1. Ag₂O (Fm3̄m, cubic): r2SCAN mass density 8.302 g/cm3, mean nearest-neighbour distance 2.469 Å, cell parameter a 5.702 Å, average distance from the Ag site to its 4 nearest neighbors 2.469 Å; vs measured: Ag2O (Pn-3m): density 7.1 g/cm³ (293 to 298 K)
2. VWGe₄ (C2/m, monoclinic): r2SCAN mass density 9.847 g/cm3, mean nearest-neighbour distance 2.653 Å, cell parameter a 8.814 Å, cell parameter along the b axis 3.296 Å, unit-cell parameter c 6.574 Å, conventional unit-cell parameter β 111.9 °
3. LaYSc2Au4In4 (C2/m): r2SCAN mass density 9.525 g/cm3, mean nearest-neighbour distance 2.869 Å, cell parameter a 16.47 Å, cell parameter along the b axis 4.676 Å, unit-cell parameter c 8.152 Å, conventional unit-cell parameter β 119.6 °
4. MgZn₅Te₆ (P3m1, trigonal): r2SCAN mass density 5.252 g/cm3, mean nearest-neighbour distance 2.661 Å, cell parameter a 4.348 Å, unit-cell parameter c 21.57 Å, average distance from the Te site to its 4 nearest neighbors 2.674 Å
5. FrScTe2 (P63/mmc): r2SCAN mass density 5.861 g/cm3, mean nearest-neighbour distance 3.196 Å, cell parameter a 4.364 Å, unit-cell parameter c 17.98 Å, average distance from the Te site to its 3 nearest neighbors 2.979 Å
6. Cs₂BiOF₅ (I4mm, tetragonal): r2SCAN mass density 4.786 g/cm3, mean nearest-neighbour distance 2.289 Å, average distance from the Bi site to its 6 nearest neighbors 2.045 Å
7. B₂AsP (P4̄m2, tetragonal), 1 + 1 superlattice: r2SCAN mass density 4.188 g/cm3, mean nearest-neighbour distance 2.001 Å, cell parameter a 3.293 Å, unit-cell parameter c 4.663 Å, mean bond length at the P site for 4-fold coordination 1.984 Å, mean bond length at the As site for 4-fold coordination 2.051 Å
8. BeHg5Se4Te2 (P3m1): r2SCAN mass density 7.435 g/cm3, mean nearest-neighbour distance 2.614 Å, cell parameter a 4.335 Å, unit-cell parameter c 21.72 Å, average distance from the Be site to its 4 nearest neighbors 2.530 Å
9. luzonite-type In₀.₂₅Ga₀.₇₅N, -1% uniaxial strain along [110]: r2SCAN mass density 6.383 g/cm3, mean nearest-neighbour distance 1.984 Å, shortest bond length from Ga to its first coordination sphere 1.964 Å, longest Ga–neighbour distance in the first coordination sphere 1.969 Å, average transverse strain 0.266 %
10. Ba3SiS4O (R3m): HSE06 mass density 3.844 g/cm3, mean nearest-neighbour distance 2.347 Å, cell parameter a 9.239 Å, unit-cell parameter c 10.24 Å, mean first-shell distance at the Si site 1.621 Å
11. BeTe (F4̄3m, cubic), +1.2% biaxial strain in the (110) plane: r2SCAN mass density 4.905 g/cm3, mean nearest-neighbour distance 2.459 Å, shortest bond length from Te to its first coordination sphere 2.459 Å, longest Te–neighbour distance in the first coordination sphere 2.476 Å, out-of-plane strain normal to (110) -0.528 %; vs measured: unstrained BeTe (zincblende, F-43m): density 5.09 g/cm³ (calculated density)
12. Sr₃Sn₂O₇ (Cmmm, orthorhombic): r2SCAN mass density 5.856 g/cm3, mean nearest-neighbour distance 2.202 Å, cell parameter a 4.094 Å, cell parameter along the b axis 21.32 Å, unit-cell parameter c 3.979 Å, mean first-shell distance at the Sr site 2.818 Å
13. Ba₂ZnP₂ (Ibam, orthorhombic): HSE06 mass density 4.664 g/cm3, mean nearest-neighbour distance 2.790 Å, cell parameter a 6.790 Å, cell parameter along the b axis 13.17 Å, unit-cell parameter c 6.400 Å, mean bond length at the P site for 2-fold coordination 2.513 Å; vs measured: a = 6.756, b = 13.108, c = 6.385 Å (single crystal, single-crystal X-ray diffraction, on the paper's own axes)
14. MgV₂S₄ (C2/m, monoclinic): r2SCAN (remark: doubtful: a missing or small moment may come from starting with too little spin, or none) mass density 3.641 g/cm3, mean nearest-neighbour distance 2.391 Å, cell parameter a 13.15 Å, cell parameter along the b axis 3.318 Å, unit-cell parameter c 5.793 Å, conventional unit-cell parameter β 113.4 °
15. CsSrTlCl₆ (P312, trigonal): r2SCAN mass density 3.084 g/cm3, mean nearest-neighbour distance 2.748 Å, cell parameter a 7.237 Å, unit-cell parameter c 7.569 Å, average distance from the Sr site to its 6 nearest neighbors 2.897 Å
16. CsSrAs (P4/nmm): r2SCAN mass density 3.931 g/cm3, mean nearest-neighbour distance 3.303 Å, cell parameter a 5.477 Å, unit-cell parameter c 8.321 Å, average distance from the Sr site to its 4 nearest neighbors 3.136 Å
17. SrPbCu₂O₂Te₂ (P3m1, trigonal): r²SCAN+rVV10 mass density 6.692 g/cm3, mean nearest-neighbour distance 2.191 Å, cell parameter a 3.924 Å, unit-cell parameter c 13.20 Å, average distance from the Te site to its 3 nearest neighbors 2.555 Å
18. MgZnHgO3 (P2/m): HSE06 mass density 7.815 g/cm3, mean nearest-neighbour distance 2.042 Å, cell parameter a 5.423 Å, cell parameter along the b axis 3.136 Å, unit-cell parameter c 8.647 Å, conventional unit-cell parameter β 102.1 °
19. Pb2HgSnSe4 (P2/m): r2SCAN mass density 7.968 g/cm3, mean nearest-neighbour distance 2.976 Å, cell parameter a 7.378 Å, cell parameter along the b axis 4.260 Å, unit-cell parameter c 7.407 Å, conventional unit-cell parameter β 110.0 °
20. Mn₂SnSe₄ (P2/m, monoclinic): r2SCAN mass density 5.595 g/cm3, mean nearest-neighbour distance 2.706 Å, cell parameter a 6.683 Å, cell parameter along the b axis 3.836 Å, unit-cell parameter c 6.683 Å, conventional unit-cell parameter β 109.4 °
21. MoZrCrRu (P4mm, tetragonal): r2SCAN mass density 9.130 g/cm3, mean nearest-neighbour distance 2.671 Å, cell parameter a 3.116 Å, unit-cell parameter c 6.374 Å, average distance from the Mo site to its 8 nearest neighbors 2.657 Å
22. CdSiS₃ (R3̄, rhombohedral): HSE06+D3 mass density 4.221 g/cm3, mean nearest-neighbour distance 2.337 Å, cell parameter a 6.070 Å, average distance from the Cd site to its 3 nearest neighbors 2.520 Å
23. HfCo₂Au (P4/mmm, tetragonal): r2SCAN mass density 14.47 g/cm3, mean nearest-neighbour distance 2.678 Å, cell parameter a 3.964 Å, unit-cell parameter c 3.603 Å, average distance from the Au site to its 12 nearest neighbors 2.720 Å
24. InAl₃P₃Sb (P3m1, trigonal): r2SCAN mass density 3.568 g/cm3, mean nearest-neighbour distance 2.436 Å, cell parameter a 4.058 Å, unit-cell parameter c 13.40 Å, average distance from the Al site to its 4 nearest neighbors 2.485 Å